Computed values

With r2SCAN+rVV10, we obtain for Li2CdGeSe4 (space group Pmn21) a crystallographic density D$_{x}$ of 4.40 g/cm³, a formation energy with respect to competing phases of -21 meV/atom and a cohesive energy of the solid of 3.30 eV atom⁻¹. In the lab, Li2CdGeSe4 (orthorhombic) shows a density of 4.357 g/cm³ (X-ray density).

With DD-r2SCANH with spin-orbit coupling, we obtain for Tl2GeTeO6 (space group R3) an excess of the smallest direct bandgap over the fundamental bandgap at the DD-r2SCANH level of 0.18 eV.

With r2SCAN, we obtain for Cu$_{2}$In$_{2}$Se$_{3}$S (space group C2, no. 5) a formation energy per atom of -0.58 eV atom⁻¹.

Calculations on a Zn atom occupying an Al lattice site in copper aluminum ditelluride (space group I$\bar{4}$2d, no. 122) with a hydrogen-like model (on r2SCAN's band mass) (remark: a hydrogen-like estimate) yield an acceptor level above the VBM of 0.06 eV and an ionization energy of the deepest defect level, measured from the nearer band edge of 0.06 eV.

Calculations on a neutral N vacancy defect (Vac_N) in AgHf2N (space group Cmcm, No. 63) (under nitrogen-rich conditions) with r2SCAN yield an energy of formation of 4.31 eV.

With r2SCAN+U, we obtain for Mg$_{3}$VO$_{4}$(121) (space group P2/c, no. 13) an E$_{ads}$(H$_{2}$O) on a metal or metalloid ion of -0.70 eV, an E$_{ads}$(NH$_{3}$) on a metal or metalloid ion of -0.81 eV and a cation-site adsorption energy of H$_{2}$O relative to that of NH$_{3}$ of 0.12 eV.

With r2SCAN+rVV10, we obtain for gallium(III) selenide(01$\bar{1}$1) (space group P$\bar{3}$m1, no. 164) (remark: perhaps lowered by a distortion) a surface energy γ of 0.16 J/m^2.

Calculations on Y$_{3}$Pt$_{5}$Cu$_{2}$(201) (space group P4/mbm, no. 127) with r2SCAN yield a work function of 3.64 eV.

With HSE06, as a correction to r2SCAN+rVV10, we obtain for gallium nitride(10$\bar{1}$0) an ionization potential from the HSE06 hybrid functional of 6.42 eV and a HSE06 electron affinity of the most stable surface of 3.05 eV. As measured, it has an electron affinity of 4.06 eV ((10-10) face, scanning tunnelling spectroscopy in vacuum). As measured, GaN (P63mc) has an ionisation energy of 7.5 eV (p-type; sum of electron affinity and band gap).

Calculations on Pd$_{4}$Au$_{3}$ (space group Immm, no. 71) with r2SCAN (remark: +0.35 eV on another face) yield a r²SCAN adsorption energy of OH of 0.66 eV.

Calculations on rock salt magnesium selenide (space group Fm$\bar{3}$m, no. 225) with the study of doping limits (r2SCAN, against HSE06's band edges) yield an n-type Fermi-level pinning position below the conduction band edge of -0.29 eV and a p-type dopability limit above the valence band edge of -0.08 eV.

Calculations on Ba$_{6}$AgIn$_{3}$ (space group P2$_{1}$/m, no. 11) with r2SCAN+rVV10 yield a G of 10 GPa and a modulus of elasticity of 25 GPa.